First-principles data

Compound, Symmetry, System, Theory, Average volume per atom [Å³/atom], lab value
ReNCl4, No. 79, P = 2 GPa, rVV10, 20.9, -
Cu3Ir4Ge2, No. 164, -, HSE06 hybrid DFT, 13.2, -
NbPd4, No. 87, -0.5% biaxial strain parallel to (001), PET-OMat-S (machine-learned potential), 15.6, -
Zn4STe3, R3m, -, DFT (PBEsol), 25.7, -
Zn3SSeTe, No. 44, -, DFT (PBEsol), 23.0, -
A15 Ta3Au, Pm-3n, +0.5% uniaxial strain along [001], HSE06 hybrid DFT, 17.8, unstrained Ta3Au (Pm-3n): volume = 17.78 Å³/atom (diffraction)
IrPtAl2, No. 65, -, HSE06 hybrid DFT, 13.9, -
Ir2RhAl3, No. 65, -1% biaxial strain parallel to (001), MACE-MPA-0 (machine-learned potential), 13.5, -